When RhPt₂Zn intermetallic (#65) (-4.5% biaxial strain in the (001) plane) is calculated with DFT-PBEsol (remark: doubtful), the average DOS within approximately ±0.2 eV of the Fermi level is 0.770 states/eV per atom.
We ran r2SCAN+D3(BJ) on InSbSSe2 (P3m1) (+4.5% shear strain between [11-20] and [1-100]) and found that its elastic strain energy is 2.875 meV/atom and its shearing stress (τ) is 0.711 GPa.
When Zn3S2Te (P3m1) (-1% biaxial strain in the (0001) plane) is calculated with DFT-PBEsol, the average volume per atom is 21.6 Å³/atom.
When NiB (Cmcm) is calculated with r2SCAN+rVV10, the average volume per atom is 7.9 Å³/atom. Measurements on it find a volume of 8.02 Å³/atom (diffraction).
When Ti₃Cu intermetallic (#139) is calculated with EAM (force field) (remark: doubtful: it relaxed to a cell whose proportions differ from the given one's by over 8%), the wavenumber of the lowest-lying optical phonon at the Brillouin zone centre (negative if imaginary) is 156.8 cm⁻¹.
When RbNaLiP (R3m) is calculated with DFT-PBEsol (remark: doubtful: the gap is so narrow that the bands may be crossed or inverted), the calculated bandgap is 0.02 eV.
We ran TM on Mo₂Ru₄AgAl intermetallic (#166) (-2.4% uniaxial strain along [0001]) and found that its average DOS within approximately ±0.2 eV of the Fermi level is 0.326 states/eV per atom, its elastic strain energy is 9.214 meV/atom and its applied uniaxial stress (σ > 0 for tension) is -8.716 GPa.
When NbMn₄Cd intermetallic (#216) is calculated with DFT (r2SCAN), the average DOS within approximately ±0.2 eV of the Fermi level is 0.491 states/eV per atom, the spin polarization near EF is 11.02 % and the largest local magnetic moment (spin contribution) is 3.772 μB.
We ran DFT-PBEsol on Na₂BaSrAs₂ (sodium barium strontium arsenide) (#115) and found that its average volume per atom is 32.1 Å³/atom.
We ran DFT (r2SCAN) on Pt8AgAu (P2/m) and found that its average volume per atom is 15.6 Å³/atom.
When MgTaAu₂ intermetallic (#123) is calculated with mBEEF, the average DOS within approximately ±0.2 eV of the Fermi level is 0.542 states/eV per atom and the ⟨vF⟩ is 6.824 10⁵ m/s.
When Pb₃Sn₂HgTe₆ (lead tin mercury telluride) (#12) is calculated with MS2 (remark: doubtful: it includes the strain energy of another functional's geometry), the formation energy from the elements is -0.26 eV per atom.